{"compound": "cinnabar-type mercury selenide", "measured": "HgSe (F-43m): volume = 28.07 Å³/atom (diffraction)", "method": "DFT (PBEsol)", "V/N [Å³/atom]": 25.4}
{"compound": "chalcopyrite AgGaS2", "space_group": "I-42d", "system": "+2% biaxial strain in the (001) plane", "measured": "unstrained AgGaS2 (I-42d): volume = 21.15 Å³/atom (diffraction)", "method": "DFT (LDA)", "V/N [Å³/atom]": 20.7}
{"compound": "RuTaSe4", "space_group": "P2_1/c", "method": "MACE-MPA-0 (machine-learned potential)", "remark": "without LO-TO splitting", "highest-frequency Γ mode without LO–TO splitting [cm⁻¹]": 213}
{"compound": "CoTi", "space_group": "Pm-3m", "method": "TPSS", "remark": "not the ground state; doubtful", "net magnetization [μB per atom]": 0.44}
{"compound": "WMo3O12", "space_group": "Pm", "system": "+2% uniaxial strain along [100], other dimensions held", "method": "vdW-DF-C09", "theoretical minimum direct band gap [eV]": 2.516}
{"compound": "RuCoSr3O6", "space_group": "C2/c", "method": "PBE+U", "a-axis lattice constant [angstrom]": 9.419, "b [angstrom]": 9.751, "c [angstrom]": 6.651, "conventional-cell β [degrees]": 94.00}
{"compound": "Ag3KSe2", "space_group": "C2/m", "method": "DFT (r2SCAN)", "minimum distance from Ag to its nearest neighbors [angstrom]": 2.605, "maximum first-shell bond length around silver [angstrom]": 3.198}
{"compound": "Ni4GePt", "space_group": "P-6m2", "method": "DFT (PBEsol)", "formation energy from the elements [eV atom⁻¹]": -0.13}
{"compound": "Zn4SSe2Te", "space_group": "Pmm2", "system": "-1% [100] uniaxial strain", "method": "vdW-DF-cx", "energy relative to the unstrained structure [meV per atom]": 0.554, "uniaxial stress (tension positive) [GPa]": -0.703}
{"compound": "WTe2", "system": "sheet", "method": "SCAN", "electron affinity (EA) [eV]": 3.63}
{"compound": "WNbTe4", "space_group": "P-6m2", "method": "rVV10", "incompressibility [GPa]": 39}
{"compound": "InScSe3", "space_group": "I-4m2", "system": "+3% (001) biaxial strain", "method": "DFT (PBEsol)", "perpendicular strain ε⊥ along the (001) normal [%]": -1.457}